Calculated properties

* ThSi2-type BaGe2: HSE06 volume 28.0 Å³/atom [experiment: volume 27.93 Å³/atom (diffraction)]
* downeyite (SeO2): HSE06 formation energy -0.62 eV/atom [experiment: formation enthalpy -0.7791 eV/atom (crystalline, rotating bomb calorimetry)]
* Na2ZnGe2Se6 (space group I4/mcm, #140): GGA-PBE volume 27.5 Å³/atom [experiment: volume 25.62 Å³/atom (293 K, diffraction)]
* CsAg5Te3 (space group P42/mnm, #136): r2SCAN+D3 formation energy -0.34 eV/atom
* HfAg (space group P4/nmm, #129): LAK lattice constant a 3.463 Å, lattice constant c 6.830 Å
* monoclinic Ba2TiO4: GGA-PBEsol volume 17.3 Å³/atom [experiment: volume 17.65 Å³/atom (diffraction)]
* NaInTe2 (space group I4/mcm, #140): vdW-DF-cx lattice constant a 8.237 Å, lattice constant c 7.162 Å [experiment: a = 8.33 Å]
* La3Ni (space group Pnma, #62): BEEF-vdW formation energy -0.20 eV/atom [experiment: formation enthalpy -52.1 kJ/mol, or -0.135 eV/atom]
* rutile-type MnF2, on the r2SCAN+U structure: G₀W₀@HSE06 computed band gap 7.22 eV [experiment: band gap 9.0 eV (rutile)]
* Rb2CuCl4 (space group Cmce, #64): r2SCAN+rVV10 lattice constant a 15.575 Å, lattice constant b 7.033 Å, lattice constant c 7.034 Å [experiment: a = 15.54 Å (295 K, neutron powder diffraction, on the paper's own axes)]
* CsCl-type TmCd (space group Pm-3m, #221): vdW-DF3-opt2 formation energy -0.34 eV/atom
* CaAlSiN3 (space group Cc, #9): optB88-vdW lattice constant a 9.885 Å, lattice constant b 5.673 Å, lattice constant c 5.059 Å, cell angle β 90.13 degrees
* Ca3Cr2Si3O12 (space group Ia-3d): rev-vdW-DF2 (remark: in its own antiferromagnetic order) magnetic moment 0.00 μB/atom
* Eu3S4 (space group I-43d, #220): AM05 spin moment of Eu 6.41 μB
* matlockite-type BaClF: GGA-PBE isotropic shear modulus 18.0 GPa, isotropic Young's modulus 47.1 GPa, isotropic Poisson's ratio 0.308, elastic constant C11 67.8 GPa, elastic constant C12 22.6 GPa, elastic constant C13 32.2 GPa [experiment: C11 71.9 GPa (sound velocities), C12 28.2 GPa (sound velocities), C13 31.9 GPa (sound velocities)]
* CeMoO4Cl (space group Pc, #7): PBE0 computed least direct gap 3.76 eV
* alpha-SnO (space group P4/nmm): revPBE formation energy -1.14 eV/atom [experiment: formation enthalpy -286.2 kJ/mol (298 K)]
* double perovskite Cs2NaFeCl6 (space group Fm-3m): PBE+D3 volume 27.7 Å³/atom [experiment: volume 27.64 Å³/atom (300 K, diffraction)]
* Tl4Ta2S11 (space group P-1): HSE06 volume 28.1 Å³/atom [experiment: volume 25.74 Å³/atom (diffraction)]
* Ni2Si (space group Pnma): vdW-DF2 (remark: it relaxed far from the starting structure) lattice constant a 5.928 Å, lattice constant b 3.558 Å, lattice constant c 6.976 Å [experiment: a = 4.99, b = 3.72, c = 7.06 Å (diffraction, on the paper's own axes)]
* TiBr2 (space group P-3m1, #164): rev-vdW-DF2 formation energy -1.11 eV/atom [experiment: formation enthalpy -402 kJ/mol (298 K)]
* Eu (space group Im-3m, #229): LAK elastic constant C33 24.4 GPa, elastic constant C44 19.4 GPa, elastic constant C66 19.4 GPa
* LiN3 (space group C2/m): optB86b-vdW volume 10.7 Å³/atom
* sulvanite Cu3VS4 (space group P-43m): rev-vdW-DF2 lattice constant a 5.368 Å [experiment: a = 5.391 Å (X-ray diffraction)]
* BaZnOS (space group Cmcm, #63): optB86b-vdW formation energy -1.96 eV/atom
* NZP-type RbTi2(PO4)3: revPBE isotropic shear modulus 55.3 GPa, isotropic Young's modulus 142 GPa, isotropic Poisson's ratio 0.281, elastic constant C11 157 GPa, elastic constant C12 61.1 GPa, elastic constant C13 87.3 GPa
* LiYF4 (space group I41/a, #88), on the r2SCAN structure: DD-RSH-CAM with spin-orbit coupling computed least direct gap 14.20 eV [experiment: band gap 10.0 eV (scheelite)]
* Ti2CS (space group P63/mmc, #194): LDA lattice constant a 3.141 Å, lattice constant c 11.054 Å [experiment: a = 3.216, c = 11.22 Å (211 MAX phase)]
* stannite-type Cu2CoSnS4: AM05 (remark: without LO-TO splitting) highest zone-center phonon 330 cm-1
* BaMgF4 (space group Cmc21): rev-vdW-DF2 bulk modulus 59 GPa [experiment: bulk modulus 60.65 GPa (orthorhombic, 293 K, adiabatic, Hill average of single-crystal constants, ultrasonic pulse)]
* PbVO2(SeO3)F (space group Pbca, #61): PBE0 lattice constant a 8.223 Å, lattice constant b 13.131 Å, lattice constant c 9.928 Å [experiment: a = 8.147, b = 13.026, c = 9.812 Å (293 K, diffraction, on the paper's own axes)]
* olivine-type LiNiPO4: vdW-DF3-opt2 lattice constant a 9.995 Å, lattice constant b 5.842 Å, lattice constant c 4.677 Å [experiment: a = 10.032, b = 5.854, c = 4.677 Å (olivine, single crystal, 300 K, Pnma setting, diffraction, on the paper's own axes)]